Task: estimate the PBE0@PBE result for a nanosheet of MoSeTe in P-3m1 (3 ML).
Answer: theoretical band gap 1.6 eV

Q: What does WC give for Pd3Sb4 in C2/m?
A: The theoretical band gap is 0.0 eV.

Q: What does DFT (PBEsol) give for MgY2Sb2 in P4/mbm?
A: The theoretical band gap is 0.0 eV.

Q: What does DFT (PBEsol) give for the (100) surface of IrPtGe2 in Pmn21 (7.4 Å film)?
A: The theoretical band gap is 0.0 eV.

Task: estimate the DFT (PBEsol) result for the (010) alpha-titanium monoxide surface in C2/m (4.1 Å thick).
Answer: theoretical band gap 0.0 eV

Q: What does WC give for the (11-20) lithium hexafluorohafnate surface in P-31m (10.1 Å thick)?
A: The theoretical band gap is 4.5 eV.

Q: What does DFT (PBEsol) give for a (110) thin film of RuRhAl2 (film thickness ~10 Å)?
A: The theoretical band gap is 0.0 eV.

Q: What does DFT (PBEsol) give for the (11-20) TiCrC2 surface in R-3m (8.8 Å thick)?
A: The theoretical band gap is 0.0 eV.

Task: estimate the GW (G0W0@PBE) result for Al3In2BN6 in P1.
Answer: theoretical band gap 3.4 eV

Q: What does PBE0 give for ordered CdSe0.75S0.25 in P-43m?
A: The theoretical band gap is 2.3 eV.

Task: estimate the DFT (r2SCAN) result for the (110) 3C-silicon carbide surface in F-43m (hydrogen-terminated film, 9.2 Å thick).
Answer: theoretical band gap 2.4 eV
Experiment gives bulk SiC (3C, F-43m) a band gap of 2.36 eV (approximate).

Q: What does PBE0@PBE give for the (001) facet of keatite (silica) (4.6 Å thick)?
A: The theoretical band gap is 4.4 eV.
Experimentally, bulk SiO2 (amorphous) has a band gap of 8.9 eV (approximate).

Task: estimate the hybrid DFT (HSE06) result for NbTa2VSe8 in P-1 (remark: not the ground state).
Answer: theoretical band gap 0.0 eV

Task: estimate the DFT (LDA) result for RbKSr6 in P-6m2.
Answer: theoretical band gap 0.0 eV

Q: What does PBE0 give for ordered Zn0.75Cd0.25Se in P-43m?
A: The theoretical band gap is 2.4 eV.
In experiments on Zn0.75Cd0.25Se (alloy, F-43m), the band gap is 2.46 eV (film, 15 K, photoluminescence).

Q: What does mBJ give for K3AuSi4 in Pmmn?
A: The theoretical band gap is 1.2 eV.